rhombohedral ordered Al₀.₅Ga₀.₅N (space group R3̄m, no. 166) by r²SCAN+D3(BJ) -> volume 9 Å³ per atom
Na2Li2Ta3NbO12 (space group R3) by PBEsol -> volume 11 Å³ per atom
rhombohedral Y₂TeO₆ (space group R3̄, no. 148) by PBEsol -> volume 17 Å³ per atom [lab value: Y2TeO6 (P212121): volume = 13.08 Å³/atom (293 K, diffraction)]
fcc iron by EAM (force field) -> volume 12 Å³ per atom [lab value: volume = 11.58 Å³/atom (diffraction)]
monoclinic NbWS₂Se₂ (space group Cm, no. 8) by PBE+D3(BJ) -> volume 19 Å³ per atom
Zr4CN3 (space group Pm-3m) by PBEsol -> volume 12 Å³ per atom
rhombohedral GeBiSbTe₄ (space group R3m, no. 160) by rev-vdW-DF2 -> volume 32 Å³ per atom
cubic ordered CsBr₀.₇₅Cl₀.₂₅ (space group Im3̄m, no. 229) by PBEsol -> volume 37 Å³ per atom
tetragonal ordered W₀.₅Mo₀.₅Si₂ (space group P4/mmm, no. 123) by PBEsol -> volume 13 Å³ per atom
monoclinic YScTa₂O₈ (space group P2, no. 3) by PBEsol -> volume 12 Å³ per atom
cubic ordered AlAs₀.₇₅P₀.₂₅ (space group P4̄3m, no. 215) by RPBE -> volume 23 Å³ per atom
orthorhombic Co (cobalt) (space group Cmcm, no. 63) by MACE-MPA-0 (machine-learned potential) -> volume 11 Å³ per atom [lab value: Co (Fm-3m): volume = 11.17 Å³/atom (diffraction)]
monoclinic LaYTa₂O₈ (space group P2, no. 3) by PBEsol -> volume 13 Å³ per atom
orthorhombic cobalt ditelluride by PBE -> volume 22 Å³ per atom [lab value: volume = 21.60 Å³/atom (diffraction)]
trigonal MgCdSTe (space group P3m1, no. 156) by SevenNet-0 (machine-learned potential) -> volume 30 Å³ per atom
trigonal Ge₂SbBiS₅ (space group P3m1, no. 156) by optB88-vdW -> volume 23 Å³ per atom
orthorhombic Ca₂SnO₄ (calcium orthostannate) (space group Pbam, no. 55) by rigid-ion Morse (force field) -> volume 13 Å³ per atom [lab value: volume = 13.02 Å³/atom (diffraction)]
orthorhombic ordered CuIn₀.₅Al₁.₅ (space group Fmm2, no. 42) by PBEsol -> volume 16 Å³ per atom
orthorhombic Na₂CrO₄ (sodium chromate) (space group Cmcm, no. 63) by PET-MAD-S 1.6 (machine-learned potential) -> volume 13 Å³ per atom [lab value: volume = 13.84 Å³/atom (diffraction)]
tetragonal AlCu (space group P4/mmm, no. 123) by PBEsol -> volume 13 Å³ per atom [lab value: AlCu (C2/m): volume = 14.03 Å³/atom (diffraction)]
orthorhombic WTe₂ (tungsten ditelluride) (space group Pmn2₁, no. 31) by PBE+D3(BJ) -> volume 25 Å³ per atom
tetragonal PNbS₄ (space group I4̄, no. 82) by r2SCAN -> volume 26 Å³ per atom
monoclinic Bi₃SbSeS₂Te₃ (space group Cm, no. 8) by PBE+D3(BJ) -> volume 30 Å³ per atom
cubic Ni₈MgMn₃Sn₄ (space group Pm3̄m, no. 221) by SevenNet-0 (machine-learned potential) -> volume 14 Å³ per atom
Fe3Sn (space group Fm-3m) by PBEsol -> volume 13 Å³ per atom [lab value: Fe3Sn (P63/mmc): volume = 13.98 Å³/atom (diffraction)]
zinc-blende CdTe (space group F-43m) by PBE -> volume 36 Å³ per atom [lab value: volume = 34.01 Å³/atom (diffraction)]
orthorhombic K₂Na₂Pb₂PN₃ (space group Fmm2, no. 42) by PET-MAD-S 1.6 (machine-learned potential) -> volume 23 Å³ per atom
Sb2NbVO10 (space group Pm) by PET-MAD-S 1.6 (machine-learned potential) -> volume 15 Å³ per atom
monoclinic Ni₃Cl₅Br (space group Cm, no. 8) by vdW-DF2 -> volume 23 Å³ per atom
orthorhombic Sc₆Ga₂AlInN₁₀ (space group Amm2, no. 38) by PBEsol -> volume 11 Å³ per atom
cubic ordered CdTe₀.₇₅S₀.₂₅ (space group Pm3̄m, no. 221) by PBEsol -> volume 25 Å³ per atom
cubic LaAg (space group Pm3̄m, no. 221) by PW91 -> volume 27 Å³ per atom [lab value: volume = 26.58 Å³/atom (diffraction)]